DFT results

When CGa2S (P3m1, no. 156) (+2.4% biaxial strain in the (10-10) plane) is calculated with DFT-PBEsol (remark: doubtful), the average nearest-neighbor distance is 2.097 Å, the d_min(Ga–first shell) is 1.991 Å and the longest Ga bond length in the first coordination shell is 2.071 Å.
When AgTl (P4/mmm, no. 123) (on the lattice of AgCd) is calculated with DFT (LDA) (remark: doubtful), the mean magnitude of the group velocity on the Fermi surface is 12.39 10⁵ m/s.
We ran Stillinger-Weber (force field) on HgS4Zn3 (P3m1, no. 156) (remark: without LO-TO splitting) and found that its ω_max(Γ) is 460 cm-1.
When FeCoP (Amm2) is calculated with RPBE, the total magnetic moment per atom is 0.70 Bohr magnetons per atom.
When Na2O5Sn2 (P4/mmm, no. 123) is calculated with SevenNet-l3i5 (machine-learned potential), the lowest q = 0 optical phonon frequency ν_opt (minus sign if imaginary) is 16.95 cm-1.
We ran PBE+D3(BJ) on SeTeZr (P6_3mc, no. 186) and found that its lowest q = 0 optical phonon frequency ν_opt (minus sign if imaginary) is 18.52 cm-1.
When Ge3Si3N8 (Pm) is calculated with mBJ, the computed smallest direct gap is 4.309 eV.
We ran DFT (r2SCAN) on a 2D sheet of SbScSeTe2 (+1% biaxial strain in its plane) and found that its m_e* is 0.28 mₑ.
When Al5As7Ga2 (C2, no. 5) (C2 order with 48% unlike pairs) is calculated with BLYP, the m_e* is 0.09 mₑ.
We ran DFT-PBE on Ba2O9SrTi3 (Pmm2, no. 25) (-3.6% uniaxial strain along [001], other dimensions held) and found that its computed smallest direct gap is 2.184 eV.
We ran EAM (force field) on CoFePt2 (R3m, no. 160) and found that its cell volume per atom is 13.1 Å³ per atom.
We ran PET-MAD-S 1.6 (machine-learned potential) on Na2CuClBr2 (P3m1) and found that its formation enthalpy is -1.39 eV per atom.
We ran PBE+D3(BJ) on MoS8Sn2Ta (Pmm2, no. 25) and found that its cell volume per atom is 20.6 Å³ per atom.
When B2 LiMg (Pm-3m, no. 221) is calculated with optB88-vdW, the cell volume per atom is 20.2 Å³ per atom.
We ran SevenNet-0+D3(BJ) (machine-learned potential) on CaCl4Zn (P2/m, no. 10) and found that its bulk modulus K is 21 GPa.
We ran DFT-PBE on Cd3S4Zn (P-43m, no. 215) and found that its cell volume per atom is 24.4 Å³ per atom.
When D022 TiAl3 (I4/mmm) is calculated with DFT-PBEsol, the density of states N(E) averaged over approximately E_F ± 0.2 eV is 0.431 states/eV per atom and the mean magnitude of the group velocity on the Fermi surface is 4.644 10⁵ m/s.
When PtTe (R-3m) (+1.5% biaxial strain in the (0001) plane) is calculated with rev-vdW-DF2, the cell volume per atom is 23.4 Å³ per atom. As measured, unstrained PtTe (R-3m) has a volume of 22.65 Å³/atom (diffraction).
When PbBiFeTiO6 (Imm2) (+3% biaxial strain in the (001) plane) is calculated with DFT-PBEsol, the total magnetic moment per atom is 0.50 Bohr magnetons per atom.
When O9Pb3Ti2Zr (Cmmm, no. 65) is calculated with DFT (LDA), the a is 5.605 Å, the lattice parameter b is 16.81 Å, the cell length c is 3.989 Å, the theoretical density is 8.420 g/cm^3 and the average nearest-neighbor distance is 2.073 Å.
When Co2Fe2N (P4/mmm, no. 123) (-0.8% biaxial strain in the (001) plane) is calculated with DFT-PBE, the cell volume per atom is 10.4 Å³ per atom.
When TiSiC2 (P3m1) is calculated with PET-OMat-S+D3(BJ) (machine-learned potential), the VRH shear modulus G is 61.61 GPa, the VRH-averaged elastic modulus E is 166.2 GPa, the elastic stiffness coefficient c11 is 334.8 GPa, the elastic stiffness coefficient c12 is 112.0 GPa, the elastic stiffness coefficient c13 is 97.22 GPa and the elastic stiffness coefficient c33 is 363.8 GPa.
When HfZrO4 (HZO) (P-4m2, no. 115) (+1.2% biaxial strain in the (001) plane) is calculated with DFT-PBE, the a is 3.655 Å, the cell length c is 5.237 Å, the theoretical density is 7.920 g/cm^3, the average nearest-neighbor distance is 2.087 Å, the d_min(Zr–first shell) is 2.090 Å and the longest Zr bond length in the first coordination shell is 2.090 Å.
When VMoS5 (I4mm) is calculated with LAK (remark: doubtful: it includes the strain energy of another functional's geometry), the formation enthalpy is -0.29 eV per atom.
When TiSnS3Se (P3m1) is calculated with MACE-MPA-0+D3(BJ) (machine-learned potential), the cell volume per atom is 21.6 Å³ per atom.
We ran PET-OMat-S (machine-learned potential) on Pt3Co2Al5 (C2/m) (remark: without LO-TO splitting) and found that its ω_max(Γ) is 340 cm-1.
When BaPbZr2O6 (Cm) is calculated with SevenNet-l3i5 (machine-learned potential), the lowest q = 0 optical phonon frequency ν_opt (minus sign if imaginary) is -36.31 cm-1.
We ran DFT (LDA) on InBi (R-3m) (remark: doubtful: it includes the strain energy of another functional's geometry) and found that its energy relative to the F-43m phase is 18.31 meV/atom.
When cubic AlLaO3 (Pm-3m, no. 221) (+1% uniaxial strain along [110]) is calculated with r2SCAN+D3(BJ)-ATM+SOC (remark: doubtful), the direction-averaged hole mass m_h (harmonic mean) is 0.960 mₑ.
When Bi2Pd (I4/mmm) is calculated with optB88-vdW, the density of states N(E) averaged over approximately E_F ± 0.2 eV is 0.421 states/eV per atom and the mean magnitude of the group velocity on the Fermi surface is 8.425 10⁵ m/s.
When GaMgOs2Zn4 (R-3m, no. 166) is calculated with DFT-PBE, the theoretical density is 10.45 g/cm^3, the average nearest-neighbor distance is 2.647 Å, the a is 4.350 Å, the cell length c is 21.41 Å and the avg. NN distance at the Mg site (8 neighbors) is 2.655 Å.
We ran DFT-PBE on InN3Sc2 (P-3m1, no. 164) (-2.4% biaxial strain in the (0001) plane) (remark: without LO-TO splitting) and found that its ω_max(Γ) is 634 cm-1.